Simulation summary

Compound; Space group; Theory; Remark; Result; experiment
CaWO4; I41/a; r²SCANh; -; highest Γ phonon frequency (with NAC) 943 cm^-1; -
crednerite (MnCuO2); -; rVV10; -; spin magnetic moment of Mn 3.09 μB; ordered moment 3.03 μB (for Mn, 4 K, neutron powder diffraction)
ReK2H9; P-62m, #189; r²SCAN; -; calculated energy gap 5.67 eV; -
Au3Tm; Pmmn, #59; BEEF-vdW; -; mean atomic volume 20.3 Å3/atom; volume 18.83 Å³/atom (diffraction)
ZnAs; Pbca, #61; revTPSS; -; "length of lattice vector a 5.633 angstrom; lattice constant b 7.234 angstrom; unit-cell parameter c 7.492 angstrom"; a = 5.677, b = 7.28, c = 7.559 Å (X-ray diffraction, on the paper's own axes)
Ba2SmInSe5; Cmc21; PBE0; 4f levels left out; calculated energy gap 2.69 eV; -
SnGa4S7; Pc, #7; HSEsol; -; calculated energy gap 3.21 eV; band gap 3.1 eV (monoclinic)
Sn2K2S5; C2/c, #15; HSE; -; formation energy from the elements -0.84 eV atom⁻¹; -
MgNi3C; Pm-3m; GGA-PBEsol; -; formation energy from the elements -0.17 eV atom⁻¹; -
Rb3Ti3O20P5; Pca21, #29; r²SCAN+D3; -; calculated smallest valence-to-conduction band separation at the same k-point 3.15 eV; band gap 3.54 eV (orthorhombic, UV-Vis diffuse reflectance)
hcp Ho; P63/mmc; r²SCAN+rVV10; -; "length of lattice vector a 3.554 angstrom; unit-cell parameter c 5.679 angstrom"; a = 3.583, c = 5.629 Å (hcp, 298 K)
Dy2O3; Ia-3, #206; GGA-PBE; -; length of lattice vector a 10.671 angstrom; a = 10.667 Å (cubic C-type (bixbyite))
chalcopyrite FeCuS2; -; vdW-DF2; -; calculated energy gap 0.07 eV; band gap 0.53 eV (chalcopyrite, 298 K)
TaYSr2O6; P21/c, #14; r²SCAN+rVV10; -; "length of lattice vector a 5.791 angstrom; lattice constant b 5.866 angstrom; unit-cell parameter c 10.042 angstrom; crystallographic angle β 125.03 degrees"; -
tetragonal CeC2; I4/mmm; optB88-vdW; -; "length of lattice vector a 3.778 angstrom; unit-cell parameter c 6.334 angstrom"; a = 3.878, c = 6.488 Å (diffraction)
CoBaF4; Cmc21, #36; r²SCAN+D3; -; mean atomic volume 14.7 Å3/atom; volume 15.02 Å³/atom (diffraction)